First-principles data

compound; symmetry; system; method; result; experiment
chalcopyrite ZnSiP2; -; Si-site Mg, 1 out of 10; DFT (r2SCAN); "lattice parameter a 5.381 Å; c-axis lattice parameter 10.61 Å; average nearest-neighbor distance at the 4-coordinate dopant site 2.472 Å; volume change per atom 1.462 %"; -
Bi4Si3O12; I-43d; O-site S, 1 out of 24; hybrid DFT (HSE06); "lattice parameter a 10.49 Å; mean separation between the doped site and its nearest neighbour (NN) 2.104 Å; volume change per atom 3.751 %"; -
Mg3TaIr4; P4/mmm; Ir-site Fe, 1 out of 16; DFT (PBEsol); "lattice parameter a 4.377 Å; c-axis lattice parameter 6.195 Å; average nearest-neighbor distance at the 8-coordinate dopant site 2.671 Å; volume change per atom -0.296 %"; -
Hf6N2O; P-31m; N-site Se, 1 out of 6; DFT (r2SCAN); "lattice parameter a 5.660 Å; c-axis lattice parameter 5.174 Å; average nearest-neighbor distance at the 6-coordinate dopant site 2.520 Å; volume change per atom 4.385 %"; -
CuInSiSe4; I-4; -; DFT (r2SCAN); "lattice parameter a 5.835 Å; c-axis lattice parameter 10.36 Å"; -
Sn3GeSi6; Cm; Sn-site Pb (site 1 of 3), 1 out of 9; DFT (r2SCAN); "lattice parameter a 13.63 Å; b-axis length 4.092 Å; c-axis lattice parameter 10.07 Å; average nearest-neighbor distance at the 4-coordinate dopant site 2.666 Å; volume change per atom 0.536 %"; -
NbV2; P63/mmc; Mo substituting for V (6-fold site), 12.5% Mo; DFT (r2SCAN); "lattice parameter a 5.149 Å; c-axis lattice parameter 8.012 Å; average nearest-neighbor distance at the 6-coordinate dopant site 2.527 Å; volume change per atom 1.720 %"; -
VPd; Pnma; -; DFT (r2SCAN); "lattice parameter a 9.263 Å; b-axis length 4.367 Å; c-axis lattice parameter 5.514 Å; volumetric mass density 9.372 g cm⁻³; mean NN distance 2.612 Å; minimum atomic pair distance r_min 2.572 Å"; -
A15 Cr3Pt; Pm-3n; Pt-site Mn, 1 out of 8; DFT (r2SCAN); "lattice parameter a 4.622 Å; average nearest-neighbor distance at the 12-coordinate dopant site 2.486 Å; volume change per atom -0.909 %"; -
YSc2ZrSb2; I4mm; -; DFT (r2SCAN); "lattice parameter a 4.225 Å; c-axis lattice parameter 16.15 Å; volumetric mass density 5.913 g cm⁻³; mean NN distance 3.013 Å; minimum atomic pair distance r_min 2.983 Å"; -
NiGaSn; F-43m; Ga-site Ge, 1 out of 8; DFT (r2SCAN); "lattice parameter a 5.919 Å; average nearest-neighbor distance at the 4-coordinate dopant site 2.546 Å; volume change per atom 0.413 %"; -
α-La2W2O9; -; La-site Pr (site 1 of 2), 1 out of 4; DFT (PBEsol); "lattice parameter a 6.957 Å; b-axis length 7.214 Å; c-axis lattice parameter 7.342 Å; average nearest-neighbor distance at the 9-coordinate dopant site 2.548 Å; volume change per atom -0.493 %"; -
orthorhombic BeSiN2; -; -; hybrid DFT (HSE06); "lattice parameter a 4.961 Å; b-axis length 5.728 Å; c-axis lattice parameter 4.660 Å; volumetric mass density 3.266 g cm⁻³; mean NN distance 1.739 Å; minimum atomic pair distance r_min 1.731 Å"; "a = 2.869, c = 4.668 Å (mean value; basic cell, superstructure ignored, on the paper's own axes), density = 3.24 g/cm³ (298 K, X-ray)"
Pd2Si; P31m; Ga substituting for Pd (11-fold site), 1 in 18; DFT (PBEsol); "lattice parameter a 6.566 Å; c-axis lattice parameter 3.350 Å; average nearest-neighbor distance at the 11-coordinate dopant site 2.730 Å; volume change per atom 0.433 %"; -
TaNbPd; P4/nmm; -; DFT (r2SCAN); "lattice parameter a 3.289 Å; c-axis lattice parameter 9.384 Å; volumetric mass density 12.44 g cm⁻³; mean NN distance 2.746 Å; minimum atomic pair distance r_min 2.711 Å"; -
Zn2Ga3Al3; C2/m; -; DFT (PBEsol); "lattice parameter a 5.676 Å; b-axis length 15.92 Å; c-axis lattice parameter 4.013 Å; volumetric mass density 5.432 g cm⁻³; mean NN distance 2.792 Å; mean separation ⟨d⟩ between aluminum and its 12 closest neighbors 2.843 Å"; -
chalcopyrite AgInSe2; I-42d; P substituting for Se, 1 in 20; DFT (r2SCAN); "lattice parameter a 6.139 Å; c-axis lattice parameter 11.82 Å; average nearest-neighbor distance at the 4-coordinate dopant site 2.459 Å; volume change per atom -0.862 %"; -
Ca2MgSi2O7; P-421m; Mg-site Cu, 1 out of 4; hybrid DFT (HSE06); "lattice parameter a 7.862 Å; c-axis lattice parameter 4.990 Å; average nearest-neighbor distance at the 4-coordinate dopant site 1.908 Å; volume change per atom 0.384 %"; -
MgZn5SeTe5; P3m1; -; DFT (PBEsol); "lattice parameter a 4.279 Å; c-axis lattice parameter 20.94 Å"; -
In2GaN3; P-4m2; In-site Sn (site 3 of 3), 1 out of 16; DFT (r2SCAN); "lattice parameter a 3.408 Å; c-axis lattice parameter 14.60 Å; average nearest-neighbor distance at the 4-coordinate dopant site 2.084 Å; volume change per atom 0.306 %"; -
ZnIn2SnAs4; I-42m; Zn-site Cd, 1 out of 4; DFT (r2SCAN); "lattice parameter a 6.025 Å; c-axis lattice parameter 12.02 Å; average nearest-neighbor distance at the 4-coordinate dopant site 2.628 Å; volume change per atom 1.445 %"; -
KBa2BiO; C2/m; -; hybrid DFT (HSE06); "lattice parameter a 5.425 Å; c-axis lattice parameter 5.336 Å; volumetric mass density 5.695 g cm⁻³; mean NN distance 2.913 Å; mean separation ⟨d⟩ between bismuth and its 12 closest neighbors 3.815 Å"; -
TiPt2Zn2; C2/m; -; DFT (r2SCAN); "lattice parameter a 8.415 Å; b-axis length 3.886 Å; c-axis lattice parameter 6.115 Å; volumetric mass density 12.90 g cm⁻³; mean NN distance 2.615 Å; lattice angle β of the conventional cell 132.9 degrees"; -
Zr3Zn3N; Fd-3m; Zn-site Si (12-fold site), 1 out of 12; DFT (r2SCAN); "lattice parameter a 12.07 Å; average nearest-neighbor distance at the 12-coordinate dopant site 2.841 Å; volume change per atom -0.214 %"; -
CaPbF6; Fm-3m; Pb-site In, 1 out of 4; DFT (r2SCAN); "lattice parameter a 8.625 Å; average nearest-neighbor distance at the 6-coordinate dopant site 2.072 Å; volume change per atom 0.129 %"; -
Lu2ZnO4; C2/m; Zn-site Ag, 1 out of 4; hybrid DFT (HSE06); "lattice parameter a 13.27 Å; b-axis length 3.478 Å; c-axis lattice parameter 9.723 Å; average nearest-neighbor distance at the 2-coordinate dopant site 1.985 Å; volume change per atom 0.788 %"; -
SrSeO3; P21/m; -; hybrid DFT (HSE06); "lattice parameter a 4.463 Å; b-axis length 5.520 Å; c-axis lattice parameter 6.627 Å; volumetric mass density 4.581 g cm⁻³; mean NN distance 1.883 Å; lattice angle β of the conventional cell 107.7 degrees"; a = 6.57, b = 5.475, c = 4.455 Å (295 K, combined X-ray and neutron powder diffraction, on the paper's own axes)
alpha-NiMoO4; C2/m; Nb substituting for Mo (site 1 of 2), 1 in 4; DFT (r2SCAN); "lattice parameter a 9.471 Å; b-axis length 8.765 Å; c-axis lattice parameter 7.655 Å; average nearest-neighbor distance at the 4-coordinate dopant site 1.898 Å; volume change per atom -0.361 %"; -
InGa3Se3S; R3m; -; r2SCAN+D3(BJ); "lattice parameter a 3.774 Å; c-axis lattice parameter 48.57 Å"; -
Sc4Au3Cu; P4/mmm; -; DFT (PBEsol); "lattice parameter a 3.321 Å; c-axis lattice parameter 13.31 Å; volumetric mass density 9.437 g cm⁻³; mean NN distance 2.866 Å; mean separation ⟨d⟩ between gold and its 8 closest neighbors 2.898 Å"; -
ZrFeRhGa; F-43m; -; DFT (r2SCAN); "lattice parameter a 6.153 Å; volumetric mass density 9.114 g cm⁻³; mean NN distance 2.665 Å; minimum atomic pair distance r_min 2.665 Å"; -
Mo8MgAl39; C2; -; DFT (r2SCAN); "lattice parameter a 16.89 Å; b-axis length 9.759 Å; c-axis lattice parameter 8.863 Å"; -